Computed values

SnPtS4, 2D sheet by optB88-vdW → electron affinity 4.9 eV
Co3Ni4Cu (space group P3m1, no. 156), under biaxial strain of -3% in the (10-10) plane by DFT (PBEsol) → density of states within about 0.2 eV of the Fermi level 1.111 states/eV per atom, spin polarisation near the Fermi level -70.84 %, largest spin moment on one atom 1.647 μB, energy relative to the unstrained cell 25.54 meV/atom, mean in-plane stress, positive in tension -13.28 GPa
Sr2VReS6 (space group Fm-3m, no. 225) by DFT (PBEsol) (remark: doubtful) → largest spin moment on one atom 0.763 μB
Pb2TiBiO6 (space group Fm-3m, no. 225), at a pressure of 4 GPa by DFT (PBEsol) → density of states within about 0.2 eV of the Fermi level 0.200 states/eV per atom
SrO (space group Fm-3m, no. 225), at the lattice parameters of BaO by DFT-LDA → hole mass (harmonic mean over directions) 0.838 m_e
Zn2Mn3O8 (space group C2/m, no. 12) by DFT (r2SCAN) → net moment 0.7 μB/atom
LiIn3 (space group Pm-3m, no. 221) by DFT (PBE) → longitudinal speed of sound in a polycrystal 2.766 km/s, transverse speed of sound in a polycrystal 1.293 km/s, elastic Debye temperature 150.1 K
Sr2ZrTiO6 (space group Fm-3m), on the lattice of Ba2ZrTiO6 by DFT (PBE) → lowest optical phonon at the zone centre (negative if imaginary) -114.7 cm⁻¹
weberite-type Y3TaO7 (space group C222_1, no. 20) by MACE-MPA-0 (machine-learned potential) → volume 14 Å³/atom; vs measured: volume = 13.17 Å³/atom (diffraction)
Pt by DFT (PBE) → bulk modulus 246 GPa; vs measured: bulk modulus = 278.3 GPa (300 K)
ordered Sn0.5Si0.5O2 (space group C2/m, no. 12) by DFT (r2SCAN) → mean electron mass 0.55 m_e
Hf3CN2 (space group P2_1/m, no. 11), under biaxial strain of -1% in the (001) plane by DFT (PBEsol) → calculated band gap 0.0 eV
SrPb3 (space group Pm-3m, no. 221) by DFT (PBEsol) (remark: doubtful) → density of states within about 0.2 eV of the Fermi level 0.401 states/eV per atom, mean Fermi velocity 4.757 10⁵ m/s
Au2In (space group P63/mmc) by PET-OMat-S (machine-learned potential) → volume 20 Å³/atom
cubic BaTiO3, +2% [111] uniaxial strain, lateral dimensions fixed by GW (G0W0 from PBE) → calculated band gap 2.8 eV; vs measured: unstrained BaTiO3 (Pm-3m): band gap = 3.41 eV (thermal gap from high-temperature equilibrium conductivity (above 600 C), conductivity minimum vs PO2)
Pr7Ni5In6Ge3 (space group P-6, no. 174) by DFT (PBE) → volume 23 Å³/atom
BAlNP (space group Pmc2_1, no. 26) by r2SCAN+D3(BJ) (remark: doubtful: it includes the strain energy of another functional's geometry) → energy of formation -0.7 eV/atom
DyPtBi (space group F-43m, no. 216) by DFT (r2SCAN) (remark: not the ground state) → net moment 1.6 μB/atom
ordered Sn0.375Si0.625 (space group R3m, no. 160), at the lattice parameters of Ge3Si5 by DFT (PBE) → mean distance to the nearest neighbour 2.326 Å, mean distance from the Sn site to its 4 nearest neighbours 2.482 Å
ordered AlAs0.5Sb0.5 (space group P3m1, no. 156), under biaxial strain of -3% in the (0001) plane by MS2 → calculated band gap 0.9 eV
hexagonal Gd2O3 (space group P-3m1, no. 164), under biaxial strain of +1% in the (0001) plane by PET-OMat-S (machine-learned potential) → volume 15 Å³/atom; vs measured: unstrained Gd2O3 (Ia-3): volume = 15.80 Å³/atom (293 K, diffraction)
Pb2Sn4Se3Te3 (space group P2/m, no. 10), under biaxial strain of -2.4% in the (001) plane by LAK → volume 32 Å³/atom
Ge3HfTi2O9 (space group P4/mmm, no. 123) by DFT (PBE) → calculated band gap 1.0 eV
Re2O4Cl5 (space group P1, no. 1), under biaxial strain of -0.75% in the (001) plane by HSE06@PBE → calculated band gap 2.0 eV
GeSi2O6 (space group C2) by DFT-LDA → volume 12 Å³/atom
Ag (space group Fm-3m), at 1.5 GPa by LAK → volume 19 Å³/atom; vs measured: Ag (Fm-3m) at ambient pressure: volume = 16.87 Å³/atom (diffraction)
CaFe2O4 (space group Cmcm), +2% uniaxial strain along [001], other dimensions held by DFT (PBEsol) → mean distance to the nearest neighbour 2.004 Å, shortest distance from O to its first shell of neighbours 1.909 Å, longest distance from O to its first shell of neighbours 2.091 Å
ZnGeN2 (space group R3m, no. 160) by PW91 → volume 12 Å³/atom; vs measured: ZnGeN2 (Pna21): volume = 11.40 Å³/atom (diffraction)
ordered Hf0.25Ti0.75O2 (space group P2/m, no. 10) by DFT (PBEsol) → hole mass (harmonic mean over directions) 2.164 m_e
Ir3O4 (space group Fd-3m, no. 227) by DFT (PBE) → volume 12 Å³/atom
TaW2MoP4 (space group Cm, no. 8), under biaxial strain of +0.8% in the (001) plane by PET-OMAD-S (machine-learned potential) → volume 15 Å³/atom
NbP (space group Fm-3m, no. 225) by MACE-MPA-0 (machine-learned potential) → energy of formation -0.6 eV/atom